Calculated properties

[SevenNet-0 (machine-learned potential)] Cs in Im-3m (remark: doubtful: the result may have an error that comes from the set-up or the analysis): mean atomic volume = 108.1 Å³/atom [lab value: volume = 111.66 Å³/atom (78 K, diffraction)]
[LDA] MoRu in P-6m2, +0.8% biaxial strain in the (0001) plane: mean atomic volume = 14.3 Å³/atom
[PBEsol] HfGe₂N₄ in R3m, rhombohedral: mean atomic volume = 11.2 Å³/atom
[CHGNet 0.3.0 (machine-learned potential)] cubic caesium lead iodide: mean atomic volume = 52.7 Å³/atom [lab value: CsPbI3 (Pnma): volume = 47.46 Å³/atom (295 K, diffraction)]
[PBEsol] NbO (niobium monoxide) in Pm3̄m, cubic, (001) biaxial strain, ε = +1%: mean atomic volume = 12.5 Å³/atom [lab value: unstrained NbO (Pm-3m): volume = 12.44 Å³/atom (diffraction)]
[PBEsol] chalcopyrite cadmium tin arsenide in I4̄2d, tetragonal: mean atomic volume = 28.0 Å³/atom
[r2SCAN] tin lead selenide SnPbSe₂ in R3̄m, rhombohedral: mean atomic volume = 28.4 Å³/atom
[PET-MAD-S 1.6 (machine-learned potential)] Hf2ZrTiN4 in Cm, -1.5% biaxial strain in the (001) plane: mean atomic volume = 11.1 Å³/atom
[MACE-MPA-0 (machine-learned potential)] body-centered cubic metallic lead: mean atomic volume = 31.5 Å³/atom [lab value: Pb (Fm-3m): volume = 30.32 Å³/atom (diffraction)]
[PBE+D3(BJ)] W₂S₃Se in Pmc2₁, orthorhombic: mean atomic volume = 18.0 Å³/atom
[MACE-MPA-0+D3(BJ) (machine-learned potential)] BiZrBaNaO₆ in P4/nmm, tetragonal: mean atomic volume = 14.9 Å³/atom
[GFN1-xTB (tight binding)] rock-salt boron phosphide: mean atomic volume = 10.6 Å³/atom [lab value: BP (F-43m): volume = 11.68 Å³/atom (diffraction)]